{"compound": "C7H9N", "space_group": "Fdd2", "system": "under 1.5 GPa", "experimental value": "C7H9N (Fdd2) at ambient pressure: volume = 9.48 Å³/atom (120 K, diffraction)", "method": "PET-OMat-S+D3(BJ) (machine-learned potential)", "cell volume per atom [Å³/atom]": 8}
{"compound": "Ga2 S2 Se1", "space_group": "R-3m", "method": "LDA", "cell volume per atom [Å³/atom]": 19}
{"compound": "In2HfBr2I4", "space_group": "C2/m", "system": "+3% biaxial strain in the (100) plane, other dimensions held", "method": "r²SCAN", "remark": "doubtful", "mh* (harmonic average over directions) [m_0]": 0.985}
{"compound": "Al4 S1 Se4 Te1", "space_group": "Pmm2", "system": "biaxially strained by -3% in the (100) plane", "method": "evGW@r2SCAN", "computed band-gap energy [eV]": 3.8}